Simulation summary

We ran r2SCAN+rVV10 on RbTmZrSe4 (P-1) and found that its formation energy is -1.8 eV/atom. When Mg23Sc8Sr (0 0 1) (P4/mmm, no. 123) is calculated with r²SCAN, the surface energy is 0.9 J/m2. We ran r2SCAN+U on double perovskite Ba2NiMoO6 (Fm-3m) and found that its shear modulus is 77 GPa and its Young's modulus is 195 GPa. When LuAu3O6 (C2/m) is calculated with r²SCAN, the density is 10.01 g/cm³, the energy above competing phases is 69 meV/atom and the cohesive energy is 4.21 eV/atom. When Ag2O11Ta4 (R-3c, no. 167) is calculated with r2SCAN+rVV10, the formation energy is -2.6 eV/atom. When CN2Yb (R-3m, no. 166) is calculated with HSE06, the computed band gap is 1.9 eV. We ran r2SCAN+rVV10 on the (11-20) surface of AlSiNTe2 (P3m1) and found that its surface energy is 0.3 J/m2. When TaIrB3 (Cmcm) is calculated with r²SCAN, the shear modulus is 160 GPa and the Young's modulus is 412 GPa. When Ag15Cu8HgO32P8 (P1, no. 1) is calculated with r²SCAN (remark: the magnetic order is undecided), the net magnetic moment is 0.0 μB/atom. We ran an optimally tuned hybrid with spin-orbit coupling on Be8Cd7PbTe16 (P-4, no. 81) and found that its computed band gap is 1.3 eV. When Ru10Si3Sn2Ti5 (1 0 1) (C2/m, no. 12) is calculated with r2SCAN+rVV10, the surface energy is 2.7 J/m2. When Ge2SeS (R3m) is calculated with HSE06, the computed band gap is 0.5 eV. In the lab, Ge2SeS (alloy, Pnma) shows a band gap of 1.28 eV (optical absorption). We ran r²SCAN on Ba24Zr3RuO31S (Pmm2) (remark: the magnetic order is undecided) and found that its net magnetic moment is 0.0 μB/atom. We ran r²SCAN on Al5Co3MnNi (R3m, no. 160) and found that its net magnetic moment is 0.6 μB/atom. We ran r2SCAN+U on MoO6Te (P2/c, no. 13) and found that its shear modulus is 86 GPa and its Young's modulus is 190 GPa. We ran r²SCAN on NNi3Pt (Pm-3m, no. 221) and found that its largest atomic moment is 0.43 μB, its magnetisation is 0.34 T, its size of the spin polarisation at Fermi level is 48 % and its lead of parallel spins over the best other order is 4 meV per magnetic atom. We ran r²SCAN on NaO4RbSm2 (P6_3/mmc, no. 194) and found that its volume is 16 Å³/atom. We ran DD-RSH-CAM with spin-orbit coupling on cubic gallium(III) arsenide and found that its computed excess of the least direct gap over the band gap by DD-RSH-CAM is 0.00 eV. We ran r²SCAN on O13Si3SrY4 (P2_1/m, no. 11) and found that its computed band gap is 5.0 eV. When Hf2N5Sc2Sr (C2/m, no. 12) is calculated with r²SCAN, the density is 7.98 g/cm³, the energy above competing phases is 93 meV/atom, the cohesive energy is 6.52 eV/atom and the states at Fermi level is 0.15 per eV per atom. We ran r²SCAN on spinel cadmium chromite and found that its volume is 11 Å³/atom. Experiment gives it a volume of 11.34 Å³/atom (diffraction). When CuN3Th2 (Immm, no. 71) is calculated with r²SCAN, the net magnetic moment is 0.0 μB/atom. We ran r2SCAN+rVV10 on Be2InN4P (I-42m, no. 121) and found that its net magnetic moment is 0.0 μB/atom. We ran r²SCAN on Zn4P2BrCl (I-42m) (face: (0 0 1)) and found that its share of the equilibrium shape on {001} is 28 %.